orthorhombic BaSnHf2O6 (No. 38) by HSE06@PBE → theoretical band gap 4.54 eV
monoclinic ordered Mg0.375Zn0.625S (No. 6) by HSE → theoretical band gap 3.80 eV
rock-salt CaSe (Fm-3m), (001) surface, 17.9 Å film by HSE06@PBE → theoretical band gap 3.30 eV; vs expt.: bulk CaSe (Fm-3m): band gap = 3.85 eV
(100) orthorhombic NbTi surface (No. 65), 6.4 Å film by GGA-PBE → theoretical band gap 0.00 eV
cubic SrTiO3 by GW (G0W0@PBE) → theoretical band gap 3.39 eV; vs expt.: band gap = 3.3 eV (cubic perovskite, indirect, approximate)
(11-20) trigonal Li5In4 surface (No. 164), 7.1 Å film by r²SCAN → theoretical band gap 0.00 eV
tetragonal ordered Hf0.5Zr0.5O2 (No. 88) by GW (G0W0@PBE) → theoretical band gap 5.91 eV
rhombohedral ordered In0.5Al0.5N (No. 166) by HSE → theoretical band gap 2.86 eV; vs expt.: In0.5Al0.5N (alloy, wurtzite, P63mc): optical gap = 2.56 eV (film, sputtered on sapphire, degenerate n-type 10^20-10^21 cm-3, Burstein-Moss shifted)
(100) monoclinic Te5Se surface (No. 3), 5.8 Å film by HSE06@PBE → theoretical band gap 1.10 eV
monoclinic YSc2GaAlN5 (No. 8) by GGA-PBEsol → theoretical band gap 0.82 eV
cubic MnPtSb (No. 216) by LDA → theoretical band gap 0.00 eV
monoclinic Pt4InSb (No. 12) by r²SCAN → theoretical band gap 0.00 eV